When InAl3Bi4 (P3m1) is calculated with PBEsol+SOC, the cell volume per atom is 33.6 Å^3/atom.
When rock salt CdSe ((110) plane strained biaxially by +2.4%, remaining dimensions unchanged) is calculated with PBEsol, the N(E) within ~0.2 eV of E_F is 0.317 states/eV per atom, the mean Fermi speed is 3.992 10⁵ m/s, the strain energy is 11.93 meV per atom and the mean in-plane stress σ_∥ (positive = tensile) is 3.385 GPa.
We ran LDA on Cl₃Cs₂IPb (No. 107) and found that its cell volume per atom is 38.0 Å^3/atom.
When Mn (R-3m) is calculated with HSE06, the lowest ω_opt(Γ) (< 0 if imaginary) is 46.59 1/cm.
We ran r2SCAN+rVV10 on NiPSe₃ (No. 12) ((001) plane strained biaxially by +3.6%, remaining dimensions unchanged) (remark: not the ground state) and found that its mean nearest-neighbor separation is 2.298 Å, its minimum first-shell coordination distance d_min of Se is 2.233 Å and its maximum distance from Se to its first-shell neighbors is 2.235 Å.
We ran r2SCAN+rVV10+SOC on Pb3Hg5S6Se2 (P3m1) and found that its enthalpy of formation is -0.29 eV per atom.
When InNi₂PdSb (No. 156) is calculated with PBEsol, the N(E) within ~0.2 eV of E_F is 0.534 states/eV per atom, the arithmetic mean of the Voigt and Reuss shear moduli is 50.77 GPa, the isotropic Young's modulus in the Voigt–Reuss–Hill (VRH) scheme is 136.0 GPa, the elastic stiffness c11 is 216.0 GPa, the elastic stiffness c12 is 139.0 GPa and the elastic stiffness c13 is 80.91 GPa.
When AsLaP₄Sc₄ (No. 44) is calculated with SevenNet-l3i5 (machine-learned potential), the enthalpy of formation is -1.44 eV per atom.
We ran optB88-vdW on AsB₄PSb₂ (No. 160) and found that its CBM effective mass is 0.32 m_0.
We ran AM05 on γ-Ni₂O₄Si and found that its largest on-site spin moment is 1.540 μB. When Ni2O4Si (Pnma) is measured, the ordered moment is 2.03 μB (for Ni, 2 K, neutron powder diffraction).
When MoGeSi (Fdd2) is calculated with HSE06, the theoretical E_gap is 0.00 eV.
When CsMgAgSe2 (Cmme) is calculated with optPBE-vdW, the polycrystalline transverse sound velocity is 1.435 km/s and the θ_D from elastic constants is 151.7 K.
We ran PET-OMat-S (machine-learned potential) on N₂SiZn (No. 160) and found that its elastic stiffness c44 is 77.27 GPa, its ν_H is 0.263, its v_L (polycrystal) is 7.766 km/s, its polycrystalline transverse sound velocity is 4.407 km/s and its θ_D from elastic constants is 660.8 K.
We ran r2SCAN on Br₂ClRb₃ (No. 164) (under an applied pressure of 0.5 GPa) (remark: without LO-TO splitting) and found that its top zone-centre optical mode is 142 1/cm.
When Mg2Sc2Ni (I4/mmm) (+2% biaxial strain in the (001) plane) is calculated with LDA, the N(E) within ~0.2 eV of E_F is 0.550 states/eV per atom, the strain energy is 5.014 meV per atom and the mean in-plane stress σ_∥ (positive = tensile) is 2.318 GPa.
When NbNiRu₂ (No. 123) is calculated with HSE03, the lowest ω_opt(Γ) (< 0 if imaginary) is 165.4 1/cm.